Calculations on Pd2PtTe3Se3 (R3) with PBEsol yield a polycrystalline longitudinal elastic wave velocity v_l of 3.625 km/s, a polycrystalline shear wave velocity of 1.904 km/s and a θ_D from the mean sound velocity of 227.7 K.

Calculations on Ca2Cu3 (No. 71) with PBEsol yield a polycrystalline longitudinal elastic wave velocity v_l of 4.415 km/s, a polycrystalline shear wave velocity of 2.303 km/s and a θ_D from the mean sound velocity of 286.3 K.

With PBEsol, we obtain for TaNbTiN3 (No. 38) a polycrystalline longitudinal elastic wave velocity v_l of 7.825 km/s, a polycrystalline shear wave velocity of 4.641 km/s and a θ_D from the mean sound velocity of 703.7 K. In experiments on TaNbTiN3 (alloy, Fm-3m), the Debye temperature is 673 K (calorimetric, T^3 term of low-temperature heat capacity).

With PBEsol, we obtain for Ba4HfSnO8 (Cmmm) a polycrystalline longitudinal elastic wave velocity v_l of 5.250 km/s, a polycrystalline shear wave velocity of 2.886 km/s and a θ_D from the mean sound velocity of 377.2 K.